formula; symmetry; system; functional; result; lab value
MnFeO3; Cc; start: r²SCAN; spin-polarised G₀W₀@r2SCAN (with PBEsol+U's spin-orbit coupling added); "band gap by G0W0 from r2SCAN with spin-orbit coupling 1.38 eV; splitting of the conduction edge between the spins by G0W0 from r2SCAN with spin-orbit coupling 0.00 eV; margin from the conduction edge up to the lowest empty d level by G0W0 from r2SCAN with spin-orbit coupling 0.00 eV"; -
NdAlO3; R-3c; -; PBE; volume 10.9 Å³/atom; volume 10.69 Å³/atom (diffraction)
Ir1 La6 Lu1 Y2; Cmcm; -; r²SCAN; "largest atomic moment 0.10 μB; magnetisation 0.03 T; size of the spin polarisation at Fermi level 2 %; lead of parallel spins over the best other order 0.0 meV per magnetic atom"; -
N1 Ti2; P3̄m1; -; r²SCAN; volume 12.3 Å³/atom; N1 Ti2 (I41/amd): volume 12.58 Å³/atom (diffraction)
KBaPt3Au; R3m; -; r²SCAN; formation energy -0.60 eV/atom; -
ScMg5Au4; R-3m; no spin; r²SCAN; formation energy -0.60 eV/atom; -
Au3 Li1 Sn4; P6₃mc; -; r²SCAN; net magnetic moment 0.00 μB/atom; -
Ca2TiSiO6; I4/m; -; HSE06; calculated band gap 4.34 eV; -
Hf2 Nb2 O9; Ima2; -; HSE06 with spin-orbit coupling; "excess of the least direct gap over the band gap by HSE06 with spin-orbit coupling 0.02 eV; narrowing of HSE06's band gap by spin-orbit coupling 0.02 eV"; -
PbSeO3; Ama2; -; PBE; formation energy -1.01 eV/atom; PbSeO3 (P21/m): formation enthalpy -127.3 kcal/mol, or -1.104 eV/atom (298 K)
Cd3AsI3; Cm; -; HSE06; calculated least direct gap 1.74 eV; -
Ni3ScO3N; Pm-3m; -; r²SCAN; "largest atomic moment 1.48 μB; magnetisation 0.00 T; lead of parallel spins over the best other order -223.1 meV per magnetic atom"; -
F2 Na1 O6 Tl3 V2; P3̄m1; -; r2SCAN+rVV10; bulk modulus 40 GPa; -
Ba1 In2 Te4; Cccm; -; r2SCAN+rVV10; net magnetic moment 0.00 μB/atom; -
H3 Sb1 Y2; P3̄m1; -; a learned potential, which relaxed it where DFT didn't; "volume, as a learned potential alone relaxes it 14.84 Å³ per atom; formation energy, as a learned potential alone relaxes it -0.833 eV per atom; energy above rivals, as a learned potential alone relaxes it 73 meV per atom"; -
Cr1 O6 Re1 Zn1; P4₂nm; -; r2SCAN+rVV10; "density 7.10 g/cm³; cohesive energy 5.30 eV/atom"; -